DFT results

1. h-BN-type magnesium oxide, ε_[0001] = +1.5%, uniaxial: HSE06@PBE theoretical Eg^dir 4.791 eV [experiment: unstrained MgO (Fm-3m): band gap 7.8 eV (direct)]
2. aluminum niobate in P4̄m2: HSE06@PBE theoretical Eg^dir 4.322 eV
3. In2PAs in P3m1, -1.5% uniaxial strain along [0001]: LDA (remark: doubtful: the gap is so narrow that the bands may be crossed or inverted) theoretical Eg^dir 0.105 eV
4. scheelite-type potassium pertechnetate, under 12 GPa pressure: HSE06 theoretical Eg^dir 4.430 eV
5. InGa₃N₄ in P3m1, (0001) in-plane biaxial strain of +1%: PBE0@PBE theoretical Eg^dir 2.259 eV [experiment: In0.25Ga0.75N (alloy, wurtzite, P63mc): band gap 2.71 eV (film, spectroscopic ellipsometry)]
6. SnWO5 in Pmm2: HSE06@PBE theoretical Eg^dir 2.555 eV
7. Li₃Te₄TaO₁₂ in P1, -2.25% biaxial strain parallel to (001), zero out-of-plane strain: GLLB-SC theoretical Eg^dir 4.853 eV
8. SrCaSn₂O₆ in P4/mmm: TPSS theoretical Eg^dir 1.439 eV
9. SnGe₂SiO₈ in C2/m, ε_[001] = -0.5%, uniaxial: HSE06@PBE theoretical Eg^dir 3.729 eV
10. Sr2ZrTiO6 in Amm2, at 8 GPa: PW91 theoretical Eg^dir 2.793 eV
11. Cu2O in Pn-3m, +2.4% biaxial strain in the (001) plane: HSEsol theoretical Eg^dir 1.895 eV [experiment: unstrained Cu2O (cubic, Pn-3m): band gap 2.17 eV (298 K)]
12. GaAl₃O₆ in R3̄, (0001) in-plane biaxial strain of +2%: PBEsol theoretical Eg^dir 3.981 eV [experiment: GaAl3O6 (alloy, R-3c): band gap 7.88 eV (film, XPS energy-loss onset)]
13. Zr₂S₃Se in P3m1, fixed Mo₂S₃Se cell: GFN1-xTB (tight binding) (remark: doubtful: it relaxed to a cell whose proportions differ from the given one's by over 8%) theoretical Eg^dir 0.632 eV
14. SnGe₂O₆ in C222: HSE06@PBE theoretical Eg^dir 4.138 eV
15. YAlN2 in R-3m: PBEsol theoretical Eg^dir 2.006 eV
16. YGaN₂ in P3m1, (0001) in-plane biaxial strain of -2.4%: r²SCAN theoretical Eg^dir 1.948 eV
17. InScN₂ in P3m1: WC theoretical Eg^dir 1.425 eV
18. SnSi₅C₆ in P3m1, (101̄0) in-plane biaxial strain of -2.4%: HSE03 theoretical Eg^dir 3.072 eV
19. 2H-lead iodide in P3̄m1, (0001) in-plane biaxial strain of +1.5%: GW (G0W0@PBE) theoretical Eg^dir 3.049 eV [experiment: unstrained PbI2 (hexagonal, P-3m1): band gap 2.32 eV (298 K)]
20. Cd₃Zn₂S₅ in R3m, ε_[112̄0] = +1%, uniaxial: PBE theoretical Eg^dir 1.157 eV
21. ZrRuN₂ in R3̄m, sheared by +1.2% between the [0001] and [11̄00] axes: HSE06@PBE theoretical Eg^dir 1.857 eV
22. RbYOSe in Pmm2: r²SCAN theoretical Eg^dir 1.198 eV
23. Ga₅AlP₅As in Cm: HSE06@PBE theoretical Eg^dir 1.628 eV
24. Ba₂HgH₆ in I4/mmm: HSE06 theoretical Eg^dir 2.149 eV